Calculated properties

[PBEsol] Sn2GeSiO8 (space group Cmmm), -2% uniaxial strain along [010]: a-axis length = 6.350 Å, lattice constant b = 6.362 Å, unit-cell edge length c = 6.056 Å, ρ_calc = 6.329 g/cc, mean NN distance = 1.860 Å, d_min(Si–first shell) = 1.779 Å
[PBE] HfTiN2 (space group Pmmn), at 4.5 GPa: total density of states (TDOS) at EF = 0.294 states/eV per atom
[PBE] rhombohedral KNbS₃ (space group R3m) (remark: without LO-TO splitting): ω_max(Γ) = 391 cm⁻¹
[rSCAN] hexagonal ScVSe₂Te₂ (space group P-6m2), +2% isotropic strain within the (0001) plane: N(E) within ~0.2 eV of EF = 0.438 states/eV per atom, near-EF spin polarization = 24.53 %, largest local spin magnetic moment μ_spin = 1.266 Bohr magnetons
[HSE06] ZnLu₂S₄, 2D slab: calculated Eg = 0.6 eV
[PBEsol] CdHfBi2 (space group R-3m): volume = 27 Å3/atom
[PBE] monoclinic ZnAl₆SiN₈ (space group Pm), (010) plane strained biaxially by +1.5%, remaining dimensions unchanged: strain-induced change in total energy = 6.640 meV atom⁻¹, direction-averaged in-plane stress σip (positive for tension) = 6.496 GPa
[PBEsol] orthorhombic WMo₂Si₆ (space group C222), -0.75% isotropic strain within the (010) plane: strain-induced change in total energy = 2.574 meV atom⁻¹, direction-averaged in-plane stress σip (positive for tension) = -4.060 GPa
[MACE-MPA-0 (machine-learned potential)] hexagonal HfCo₆Ge₃Si₃ (space group P-6m2), +1.5% [11-20] uniaxial strain: volume = 13 Å3/atom
[PBE] beta-quartz BeF₂: mean high-frequency relative permittivity = 1.750, n_avg (long-wavelength limit, mean over directions) = 1.323, signed birefringence (nε − nω) = 0.002 [experiment: BeF2 (amorphous): refractive index 1.3 (at 1-1.5 um wavelength)]
[PBE] YScInN3 (space group P3m1), +1.5% biaxial strain in the (0001) plane (remark: without LO-TO splitting): ω_max(Γ) = 556 cm⁻¹
[PBE] tetragonal Na₂Ti₂Sb₂O (space group I4/mmm), -2.4% isotropic strain within the (001) plane: a-axis length = 4.048 Å, unit-cell edge length c = 17.33 Å, ρ_calc = 4.690 g/cc, mean NN distance = 2.578 Å, d_min(Sb–first shell) = 2.896 Å, d_max from Sb to its first coordination shell = 3.533 Å [experiment: unstrained Na2Ti2Sb2O (I4/mmm): a = 4.153, c = 16.56 Å (diffraction)]
[HSE06] BP, 2D slab: calculated Eg (direct) = 1.366 eV
[PBE] orthorhombic SnSi₃Ge₄ (space group Amm2): a-axis length = 4.066 Å, lattice constant b = 8.152 Å, unit-cell edge length c = 11.53 Å, ρ_calc = 4.288 g/cc, mean NN distance = 2.457 Å, d_min(Sn–first shell) = 2.585 Å
[MACE-MPA-0 (machine-learned potential)] rhombohedral LiAgTa₂O₆ (space group R3), -3% isotropic strain within the (0001) plane: volume = 11 Å3/atom
[PBE] cubic Ag₂LiScBr₆ (space group Fm-3m), 6 GPa: a-axis length = 9.907 Å, ρ_calc = 5.104 g/cc, mean NN distance = 2.651 Å, average distance from the Br site to its 2 nearest neighbors = 2.477 Å
[PBEsol] Ag3Al5 (space group Amm2), +1.5% uniaxial strain along [001]: d_max from Al to its first coordination shell = 2.891 Å, average strain perpendicular to the loading direction = -0.553 %
[PBEsol] rhombohedral Ba₂HgGa₂O₆ (space group R-3m) (remark: doubtful): reciprocal of the direction-averaged inverse hole effective mass = 1.159 mₑ
[PET-OMAD-S (machine-learned potential)] trigonal InAl₂As₂P (space group P3m1): polycrystalline shear modulus in the Voigt-Reuss-Hill approximation = 33.50 GPa, E_VRH = 85.85 GPa, elastic constant C11 = 117.8 GPa, elastic constant C12 = 43.34 GPa, elastic constant C13 = 34.96 GPa, elastic constant C33 = 127.2 GPa
[MACE-MPA-0 (machine-learned potential)] Zn3Sb2 (space group Pn-3m), at 1.5 GPa: volume = 26 Å3/atom
[rSCAN] rhombohedral TiVO₃ (space group R-3) (remark: not the ground state): largest local spin magnetic moment μ_spin = 2.084 Bohr magnetons
[LDA] orthorhombic HfZrO₄ (space group Cmmm): ρ_calc = 7.512 g/cc, mean NN distance = 2.066 Å, a-axis length = 6.779 Å, lattice constant b = 6.793 Å, unit-cell edge length c = 3.203 Å, average distance from the Zr site to its 6 nearest neighbors = 2.084 Å
[LDA] monoclinic Ge₅Sn (space group P2/m), +2.4% isotropic strain within the (001) plane: N(E) within ~0.4 eV of EF = 0.081 states/eV per atom
[MACE-MPA-0 (machine-learned potential)] cubic perovskite YAlO3 (space group Pm-3m): polycrystalline longitudinal sound velocity = 8.245 km s⁻¹, aggregate shear-wave velocity VS = 4.904 km s⁻¹, θD from elastic constants = 744.8 K [experiment: YAlO3 (Pnma): longitudinal speed of sound 8.127 km/s (isotropic value from measured K); YAlO3 (perovskite structure, Pnma): transverse speed of sound 4.57 km/s (polycrystal)]